We ran LDA on trigonal chromium diselenide [#164] (remark: doubtful: it includes the strain energy of another functional's geometry) and found that its formation enthalpy is -0.37 eV atom⁻¹.
Experimentally, NaReO4 (I41/a) has a formation enthalpy of -1.826 eV/atom (evaluated thermochemical data). We ran r²SCAN on scheelite-type sodium perrhenate and found that its formation enthalpy is -1.98 eV atom⁻¹.
We ran PET-MAD-S 1.6+D3(BJ) (machine-learned potential) on CaSrF4 [P4/nmm] and found that its formation enthalpy is -3.93 eV atom⁻¹.
When cubic Ga2PSb [#216] is calculated with PBE, the formation enthalpy is -0.21 eV atom⁻¹.
We ran PBE+U on monoclinic YV3ZnO8 [#9] and found that its formation enthalpy is -2.69 eV atom⁻¹.
We ran r²SCAN on monoclinic Nb3WO8 [#10] (remark: doubtful: it includes the strain energy of another functional's geometry) and found that its formation enthalpy is -2.59 eV atom⁻¹.
We ran PBE on hexagonal Na6CTe [#187] and found that its formation enthalpy is 0.18 eV atom⁻¹.
We ran PBE+U on tetragonal Mg2GeCrO5 [#129] and found that its formation enthalpy is -2.40 eV atom⁻¹.
In experiments on NiP2 (C2/c), the formation enthalpy is -129.3 kJ/mol (298 K, relative to white phosphorus). We ran PBE on orthorhombic nickel diphosphide [#58] and found that its formation enthalpy is -0.39 eV atom⁻¹.
When trigonal PdCo2Si6 [#164] is calculated with SevenNet-0 (machine-learned potential), the formation enthalpy is -0.42 eV atom⁻¹.
In experiments on Fe3C (Pnma), the formation enthalpy is 25.1 kJ/mol (298 K). When cohenite (iron carbide) is calculated with LDA (remark: doubtful: it includes the strain energy of another functional's geometry), the formation enthalpy is 0.00 eV atom⁻¹.
We ran PET-OMat-S (machine-learned potential) on Pt3NiSi4 [Pm] and found that its formation enthalpy is -0.61 eV atom⁻¹.
When monoclinic TiMoS4 [#10] is calculated with LDA, the formation enthalpy is -1.20 eV atom⁻¹.
When tetragonal Ba2ZrHfO6 [#123] is calculated with MACE-MPA-0+D3(BJ) (machine-learned potential), the formation enthalpy is -3.54 eV atom⁻¹.
We ran PBE on trigonal TiTa2V5C4 [#156] (remark: doubtful: it includes the strain energy of another functional's geometry) and found that its formation enthalpy is -0.52 eV atom⁻¹.
When orthorhombic Pb3ZrNb2O9 [#65] is calculated with LDA (remark: doubtful: it includes the strain energy of another functional's geometry), the formation enthalpy is -2.42 eV atom⁻¹.
We ran r²SCAN on tetragonal PZT 50/50 [#99] and found that its formation enthalpy is -2.68 eV atom⁻¹.
We ran r²SCAN on hexagonal NbVN2 [#174] and found that its formation enthalpy is -1.28 eV atom⁻¹.
When rhombohedral HfTiSi2 [#166] is calculated with PBEsol, the formation enthalpy is -0.54 eV atom⁻¹.
We ran SevenNet-l3i5 (machine-learned potential) on tetragonal CaAl2HfO6 [#121] and found that its formation enthalpy is -3.05 eV atom⁻¹.
We ran MACE-MPA-0 (machine-learned potential) on tetragonal Ca2RuTaO6 [#87] and found that its formation enthalpy is -2.60 eV atom⁻¹.
When orthorhombic WRe2 [#69] is calculated with PBE (remark: doubtful: it includes the strain energy of another functional's geometry), the formation enthalpy is 0.20 eV atom⁻¹.
When orthorhombic Hf3TiGe4 [#65] is calculated with MACE-MPA-0 (machine-learned potential), the formation enthalpy is -0.55 eV atom⁻¹.
When trigonal YInN2 [#156] is calculated with PBE (remark: doubtful: it includes the strain energy of another functional's geometry), the formation enthalpy is -0.70 eV atom⁻¹.
We ran PBEsol on orthorhombic NaIO2H2 [#63] and found that its formation enthalpy is -0.22 eV atom⁻¹.
When monoclinic Hf2Zr5N7 [#12] (48% unlike-species pairs, C2/m ordering) is calculated with PBE, the formation enthalpy is -1.95 eV atom⁻¹.
When monoclinic GaAlO3 [#8] is calculated with RPBE (remark: doubtful: it includes the strain energy of another functional's geometry), the formation enthalpy is -2.13 eV atom⁻¹.
We ran PW91 on monoclinic Sc3AlO6 [#8] (remark: doubtful: it includes the strain energy of another functional's geometry) and found that its formation enthalpy is -3.37 eV atom⁻¹.
As measured, HfCl3 (phase not stated) has a formation enthalpy of -195 kcal/mol, or -2.11 eV/atom (298 K). When hexagonal hafnium trichloride [#193] is calculated with PBE+D3(BJ), the formation enthalpy is -1.81 eV atom⁻¹.
When orthorhombic NbZr2Ta5Si4 [#35] is calculated with r²SCAN, the formation enthalpy is -0.64 eV atom⁻¹.
When monoclinic VSi5C5Sn [#8] is calculated with PBE (remark: doubtful: it includes the strain energy of another functional's geometry), the formation enthalpy is 0.24 eV atom⁻¹.
We ran PBEsol on tetragonal SrVBi2 [#139] and found that its formation enthalpy is -0.23 eV atom⁻¹.